Experiment gives LaLuO3 (Pnma) an optical gap of 5.6 eV (at an unstated temperature, on a single crystal). When trigonal LaLuO3 (lanthanum lutetium oxide) [P-3m1] is calculated with HSE, the theoretical E_g is 5.61 eV.

When Ti3Pt3Ga2B [Amm2] is calculated with r²SCAN, the theoretical E_g is 0.00 eV.

We ran r²SCAN on tetragonal ordered Sc0.6In0.4N [I4/mmm] and found that its theoretical E_g is 0.88 eV.

When Li2TaNbO6 [R3] (-1.5% biaxial strain in the (0001) plane) is calculated with HSE06@PBE, the theoretical E_g is 5.47 eV.